Calculated properties

Calculations on zinc-blende BeSe (under biaxial strain of -2% in the (111) plane) with HSE06 hybrid DFT yield an electron effective mass of 0.33 electron masses. Calculations on Sb2Te3 (R-3c) (-2% uniaxial strain along [1-100]) with TM yield an energy relative to the unstrained cell of -7.117 meV/atom and a uniaxial stress, positive in tension of 0.514 GPa. Calculations on MgPb₄SeTe₄ (I4/mmm, No. 139) (with the lattice vectors of Pb₄CdSeTe₄) with r2SCAN meta-GGA yield a median energy of the optical transitions of 2.551 eV. In the lab, PtS2 (P-3m1) shows a volume of 18.26 Å³/atom (diffraction). Calculations on 1T-PtS₂ with rVV10 yield a volume of 19.0 Å³ per atom. Calculations on PdO₂F₂ (P1̄, No. 2) ((100) in-plane biaxial strain of +2.4%, no out-of-plane cell relaxation) with rev-vdW-DF2 yield an electron effective mass of 2.20 electron masses. With r2SCAN+D3(BJ), we obtain for CClN (I4mm, No. 107) (remark: doubtful) a lattice constant a of 4.984 Å. With r2SCAN meta-GGA, we obtain for CoFeVTi (F4̄3m, No. 216) ((001) in-plane biaxial strain of +1.6%, no out-of-plane cell relaxation) (remark: doubtful) a mean distance to the nearest neighbour of 2.568 Å, a shortest distance from V to its first shell of neighbours of 2.568 Å and a longest distance from V to its first shell of neighbours of 2.568 Å. With r2SCAN+D3(BJ), we obtain for C18H10Cl2Bi2 (P21/c) (remark: doubtful) a hole mass (harmonic mean over directions) of 2.324 m_e.